Computed values

Compound  Symmetry  Theory  Formation energy [eV/atom]  measured
CaHgO<sub>2</sub>  R-3m, No. 166  r²SCAN  -1.92  -
Sr<sub>2</sub>AgIn<sub>3</sub>  P3m1, No. 156  r²SCAN  -0.49  -
ScPt<sub>5</sub>Al<sub>2</sub>  I4/mmm, No. 139  r²SCAN  -1.15  -
breyite (CaSiO<sub>3</sub>)  -  r²SCAN  -3.26  formation enthalpy = -1635 kJ/mol, or -3.389 eV/atom (triclinic)
Sb<sub>2</sub>OSe<sub>2</sub>  P4/nmm, No. 129  vdW-DF-cx  -0.56  -
U2Co2Al  P4/mbm  r²SCAN  -0.15  -
InAl<sub>2</sub>P<sub>3</sub>  Cc, No. 9  r2SCANh  -0.64  -
Li<sub>3</sub>Nb<sub>4</sub>VO<sub>12</sub>  P1, No. 1  r²SCAN  -2.75  -
anti-K2NiF4-type K<sub>4</sub>OBr<sub>2</sub>  -  r²SCAN  -1.65  -
Tb3Ga8  Immm  r²SCAN  -0.64  -
V<sub>3</sub>GeC<sub>2</sub>  P6<sub>3</sub>/mmc, No. 194  r²SCAN  -0.54  -
BiAs  R3m  r2SCAN+rVV10  -0.05  -
TlCu<sub>2</sub>Se<sub>2</sub>  I4/mmm, No. 139  r2SCAN+rVV10  -0.31  formation enthalpy = -118.6 kJ/mol (298 K, EMF of cells with a Cu+ solid electrolyte)
Sc<sub>2</sub>MgIr<sub>3</sub>  Cmmm, No. 65  r²SCAN  -0.90  -
Ca<sub>2</sub>AuZn<sub>3</sub>  Cm, No. 8  r²SCAN  -0.48  -
TiGeSi  Cmcm  r²SCAN  -0.47  -